First-principles data

Q: What does r2SCAN give for RaAcIn2 in P4/mmm?
A: The volume is 38.5 Å³/atom.

Q: What does r2SCAN give for orthorhombic Th2Pd3Ge4 in Cmcm?
A: The volume is 19.6 Å³/atom.

In experiments on MgPt3 (P4/mmm), the volume is 14.00 Å³/atom (diffraction).
Q: What does PBE give for MgPt3 in Pm-3m?
A: The volume is 15.5 Å³/atom.

Task: estimate the r2SCAN result for CsCu4SeS2 in P4/mmm.
Answer: volume 19.6 Å³/atom

Q: What does r2SCAN give for hexagonal Ta2NbAlB8 in P6/mmm?
A: The volume is 9.0 Å³/atom.

Task: estimate the r2SCAN+rVV10 result for trigonal RbAu3Te2 in P-3m1.
Answer: volume 31.9 Å³/atom

Q: What does r2SCAN give for cubic Li2NiSn in F-43m?
A: The volume is 14.4 Å³/atom.

As measured, AgBi2S3Cl (P21/m) has a volume of 23.39 Å³/atom (diffraction).
Task: estimate the r2SCAN result for monoclinic AgBi2S3Cl in P21/m.
Answer: volume 24.7 Å³/atom